Ra₃Ga₃NbSi₂O₁₄ [C2, no. 5] was studied in r²SCAN, where its volume per atom equals 14.7 Å^3/atom.
RaPoO₃ [R3c, no. 161] was studied in r²SCAN+rVV10, where its volume per atom equals 17.7 Å^3/atom.
KTlCl₂ [Fm3̄m, no. 225] was studied in r²SCAN, where its volume per atom equals 27.7 Å^3/atom.
Within r²SCAN, Pb₂YSbO₆ [C2/c, no. 15] is found to have a volume per atom of 14.5 Å^3/atom. Measurements on it find a volume of 14.33 Å³/atom (300 K, diffraction).
Within r²SCAN+rVV10, Pt2Pb [I-42d] is found to have a volume per atom of 18.6 Å^3/atom.
Within r²SCAN, PaP3 [P63/mmc] is found to have a volume per atom of 18.4 Å^3/atom.
Within r²SCAN+D4, bismuth(III) chloride [P3̄, no. 147] is found to have a volume per atom of 27.4 Å^3/atom. Experiment gives BiCl3 (Pna21) a volume of 27.58 Å³/atom (diffraction).
Within r²SCAN+rVV10, Cd₄AsSe₂Cl [Pm, no. 6] is found to have a volume per atom of 28.6 Å^3/atom.
ZrTiInN [P3̄m1, no. 164] was studied in r²SCAN, where its volume per atom equals 16.0 Å^3/atom.
ordered K₀.₅Na₀.₅AlTe₂ [I422, no. 97] was studied in r²SCAN+rVV10, where its volume per atom equals 30.3 Å^3/atom.
iodine(III) chloride [P1̄, no. 2] was studied in rev-vdW-DF2, where its volume per atom equals 30.1 Å^3/atom. When ICl3 (P-1) is measured, the volume is 30.47 Å³/atom (diffraction).
Within r²SCAN, CaZnOSe [P6₃mc, no. 186] is found to have a volume per atom of 18.7 Å^3/atom.